Computed values

1. KTaO3 (Pm-3m): DFT (LDA) ΔEf -3.0 eV per atom [measured: formation enthalpy -1408 kJ/mol (perovskite, powder, calorimetry)]
2. Ba2GaSe4 (P2_1/c): revPBE+D3 volume 30 Å^3/atom
3. HoPO4 (I41/amd): AM05 (remark: without LO-TO splitting) highest-frequency Γ mode without LO–TO splitting 1044 cm-1 [measured: highest zone-centre phonon 1055 cm⁻¹ (295 K, micro-Raman)]
4. monoclinic copper monoxide (C2/c): r2SCAN+rVV10 spin magnetic moment of Cu 0.58 Bohr magnetons [measured: ordered moment 0.68 μB (monoclinic tenorite, AF1 collinear AFM phase, for Cu, neutron diffraction)]
5. rubidium hexafluorozirconate (P-3m1): r2SCAN+D3 ΔEf -3.7 eV per atom
6. SrTa2O6 (Pnma): r2SCAN+rVV10 volume 13 Å^3/atom [measured: volume 13.12 Å³/atom (diffraction)]
7. farringtonite tribasic magnesium phosphate (P2_1/c): BLYP volume 13 Å^3/atom [measured: volume 12.18 Å³/atom (diffraction)]
8. α-BIBO (C2): optB86b-vdW ΔEf -2.3 eV per atom
9. orthorhombic barium carbonate (Pnma): PBE0 unit-cell edge length a 6.502 Å, cell parameter along the b axis 5.314 Å, lattice parameter c 8.921 Å [measured: a = 6.428, b = 5.313, c = 8.896 Å (diffraction, on the paper's own axes)]
10. CsCl-type HfRh: hybrid DFT (HSE06) net spin moment 0.0 μB/atom
11. B2 ruthenium monoaluminide: r2SCAN+D3 K0 230 GPa [measured: bulk modulus 208 GPa]
12. hexaindium heptasulfide (P2_1/m), structure from r2SCAN relaxation: r2SCAN0 computed E_gap 1.6 eV [measured: band gap 0.64 eV (single crystal, electrical conductivity and Hall coefficient against temperature)]
13. orthorhombic molybdenum hemicarbide: PBE0 volume 12 Å^3/atom
14. rock-salt europium monotelluride: r2SCAN0 computed E_gap 2.5 eV [measured: band gap 2.0 eV]
15. B1 lithium bromide: PET-OMat (a learned potential that was trained on PBE), at its own relaxed structure and not DFT's ΔEf -1.6 eV per atom [measured: formation enthalpy -83.7 kcal/mol, or -1.81 eV/atom (single crystal, 298 K)]
16. metallic rhodium: HSEsol unit-cell edge length a 3.749 Å [measured: a = 3.796 Å (fcc, 293 K)]